With rev-vdW-DF2, we obtain for the point defect Fe_Ni in hexagonal VNiP (No. 189) (1 out of 9) (remark: doubtful: the average over energy may be far from the value at the Fermi level itself, and can even change the other way) a density of states N(E) averaged over approximately E_F ± 0.4 eV of 0.948 states/eV per atom.
With DFT (PBEsol), we obtain for a (111) slab of cubic Hf6Al2N (No. 225) (15.0 Å thick film) a surface formation energy of 2.03 J m-2.
Calculations on a (100) slab of monoclinic SnSi2Ge3 (No. 12) (d_slab = 17.2 Å, hydrogen termination) with DFT (PBEsol) yield a theoretical band gap of 0.48 eV.
Calculations on the point defect Bi_Si in tetragonal yttrium disilicide (1 out of 20) with WC yield a density of states N(E) averaged over approximately E_F ± 0.4 eV of 0.418 states/eV per atom.
Calculations on rhombohedral LaPdCuGa (No. 160) with AM05 yield a density of states N(E) averaged over approximately E_F ± 0.2 eV of 0.666 states/eV per atom and an average v_F of 4.303 10⁵ m/s.
Calculations on tetragonal Sr2ScAg4Ge3 (No. 115) with DFT (PBEsol) yield a density of states N(E) averaged over approximately E_F ± 0.4 eV of 0.462 states/eV per atom.
With hybrid DFT (HSE06), we obtain for the point defect Bi_Sn (next to 2 Ag, 6 Cu and 4 Ni) in monoclinic Ni4AgCu4Sn3 (No. 8) (1 out of 9) a substitution energy E_sub of 0.88 eV.
Experiment gives undoped KLaGeS4 (monoclinic, P21) a band gap of 3.4 eV. With DFT (r2SCAN), we obtain for the neutral point defect Ge_S (site 4 of 4) in monoclinic KLaGeS4 (No. 4) (28-atom simulation cell) a theoretical width of the largest electronic gap close to E_F of 0.929 eV and a theoretical energy separation between the highest filled and lowest empty states of 0.645 eV.
Calculations on the neutral point defect Zn_Ca in tetragonal Ca2Ir4ZnGa3 (No. 115) (30 atoms per supercell, pure elements as reference) with DFT (PBEsol) yield a defect formation enthalpy ΔH_f of 2.62 eV.
With BEEF-vdW, we obtain for Mn3InGaAl (Pm) a theoretical band gap of 0.00 eV.
Calculations on orthorhombic Hf2TaMoGe2 (No. 26) with BEEF-vdW yield an average volume per atom of 17.8 Å3/atom.
With optB88-vdW, we obtain for the point defect Li_K in monoclinic potassium sodium niobate (No. 6) (1 out of 4) (remark: doubtful: it includes the strain energy of another functional's geometry) a substitution energy E_sub of 0.56 eV.
With PBEsol+DMFT, we obtain for the point defect N_O (site 1 of 3) in monoclinic CaRuBi2O8 (No. 10) (1 out of 16) a largest screened d-shell local moment in the paramagnetic phase of 1.899 Bohr magnetons and a highest instantaneous on-site magnetic moment of the d electrons of 2.359 Bohr magnetons.
With HSE06+D3, we obtain for a sheet of YBiO2I2 (P4mm) (1 layer) a mean distance to the closest neighbouring atom of 2.630 Å, a thickness between the outermost atoms of 6.086 Å and a cell parameter a of 3.938 Å.
Calculations on a slab cut parallel to the (110) plane of ZrTaRu (t ≈ 11 Å, outermost Ru atoms replaced with Co) with DFT-LDA yield a total magnetic moment per atom of 0.00 Bohr magnetons per atom.
With DFT (r2SCAN), we obtain for the point defect As_Mn in L12 MnPt3 (1 out of 8) a density of states N(E) averaged over approximately E_F ± 0.4 eV of 0.665 states/eV per atom, a spin polarisation near the Fermi level of 13.08 %, a net spin magnetic moment per cell of 33.98 Bohr magnetons and a maximum site-projected spin moment of 4.182 Bohr magnetons.
With mBEEF, we obtain for the point defect Zr_Bi (site 1 of 3) in monoclinic Sc2Bi3SbTe9 (No. 8) (x_Zr = 16.7%) a net spin magnetic moment per cell of 1 Bohr magnetons and a maximum site-projected spin moment of 0.603 Bohr magnetons.
Calculations on a (010) slab of monoclinic Pb3S2Te (No. 15) (13.0 Å thick film) with DFT-LDA yield an E_vac − E_VBM of 4.93 eV.
In experiments on EuIn2 (P63/mmc), the volume is 28.11 Å³/atom (diffraction). Calculations on EuIn2 (Imma) with hybrid DFT (HSE06) yield an average volume per atom of 29.2 Å3/atom.
Calculations on the neutral point defect V_Pd (4-fold site) in tetragonal Ba2Pd3AgSb4 (No. 115) (30-atom simulation cell) with DFT (r2SCAN) yield a density of states N(E) averaged over approximately E_F ± 0.4 eV of 0.435 states/eV per atom.
With DFT (PBEsol), we obtain for the (101) surface of Mg5Zn4Al4 (I4/m) (11.3 Å film) a WF of 3.89 eV.
Calculations on γ′-trinickel aluminide with PBEsol+DMFT yield a largest screened d-shell local moment in the paramagnetic phase of 0.151 Bohr magnetons and a highest instantaneous on-site magnetic moment of the d electrons of 0.999 Bohr magnetons.
Calculations on orthorhombic AlBN2 (No. 21) (biaxial ε_∥ = +3% in (110) ∥ {100}_cubic) with revTPSS yield a theoretical width of the largest electronic gap close to E_F of 2.330 eV and a theoretical energy separation between the highest filled and lowest empty states of 2.330 eV.
Calculations on monoclinic HfSnPtS6 (No. 8) with rev-vdW-DF2 yield a hole eff. mass (directional harmonic avg.) of 0.741 m0 and a mixing energy relative to Sn2PtS6 and Hf2PtS6 in the C2/m structure of 14.16 meV per atom.